DFT results

When InP3 (R-3m) is measured, the volume is 19.79 Å³/atom (diffraction). indium triphosphide (InP3) [R-3m] was studied in PET-MAD-S 1.6 (machine-learned potential), where its volume equals 20.4 Å³ per atom.
Within HSE06@PBE, fluorite-type strontium fluoride is found to have a computed band gap of 9.10 eV.
Within DFT (PBE), the Ta-Nb-Ru compound TaNbRu2 [P4/mmm] is found to have a volume of 16.1 Å³ per atom.
WTaGe2Si2 [P4mm] was studied in r2SCAN meta-GGA, where its volume equals 14.7 Å³ per atom.